First-principles data

- orthorhombic RuTe₂: DFT (LDA) volume 22 Å³ per atom; vs experiment: volume = 22.66 Å³/atom (diffraction)
- ordered Ga₀.₅Al₀.₅P₀.₇₅As₀.₂₅ (space group Pm): DFT-PBEsol volume 21 Å³ per atom
- ordered Hf₀.₂₅Ti₀.₇₅Si₀.₅Ge₀.₅ (space group Pm): DFT-PBEsol lattice constant a 5.095 Å, lattice constant b 3.697 Å, lattice constant c 6.645 Å, density 6.945 g/cm³, mean distance to the nearest neighbour 2.535 Å, β of the conventional cell 90.39 °
- Cd3Se2Te (space group Cmc21), -3.6% uniaxial strain along [100]: PET-OMAD-S+D3(BJ) (machine-learned potential) (remark: without LO-TO splitting) highest zone-center phonon 204 cm⁻¹
- NbSSe, sheet, +1% biaxial strain in its plane: DFT-PBE density of states within about 0.2 eV of the Fermi level 0.968 states/eV per atom, energy relative to the unstrained cell 2.816 meV/atom, mean in-plane stress, positive in tension 1.248 N/m
- HfSi₃O₈ (space group C2/m): DFT (LDA) calculated band gap 3.3 eV
- 9R-MnBaO₃: DFT-PBE (remark: not the ground state) largest spin moment on one atom 2.769 μB; vs experiment: MnBaO3 (hexagonal, P63/mmc): ordered moment = 3 μB (for Mn, 1.8 K)
- NaCl-type LaAs, under uniaxial strain of -0.5% in the [111] direction: rSCAN calculated band gap 0.0 eV